cubic Sb<sub>2</sub>O<sub>3</sub> | rev-vdW-DF2 | volume 17 Å³/atom [measured: volume 17.10 Å³/atom (diffraction)]
Mg2TiZrO6 (R3) | MACE-MPA-0 (machine-learned potential) (remark: without LO-TO splitting) | highest zone-center phonon 666 cm-1